Simulation summary

Formula	Symmetry	Case	Method	Remark	Cell volume per atom [Å^3/atom]	observed
arsenic(II) sulfide (AsS)	P63/mmc	-	r2SCAN+D3(BJ)	-	18	AsS (P21/c): volume 24.90 Å³/atom (293 K, diffraction)
Sc3Se2S2	C2/m	-	r²SCAN	-	22	-
KHfTe2	R3m	-	LDA	-	29	-
Ga4Al2P3As3	Pm	-	GFN1-xTB (tight binding)	-	23	-
Si5Ge6C	P3m1	-1.5% axial strain in the [0001] direction	GGA-PBEsol	-	20	-
LuNi2Ge2	I4/mmm	-	GGA-PBEsol	-	15	-
CsGeN	P4/nmm	-	r2SCAN+SOC	-	34	-
V6GeGa	Pm-3	at 6 GPa	r²SCAN	-	13	-
MgPt5Sn	P4/mmm	-	HSE	-	17	-
CuS2C2O6F6	P-1	-	LDA	doubtful	11	volume 13.02 Å³/atom (diffraction)
TeO2F2	P4/mmm	-	rev-vdW-DF2	-	19	-
wurtzite-derived Zn2PN3	-	-2.4% axial strain in the [100] direction	PET-OMAD-S (machine-learned potential)	-	10	-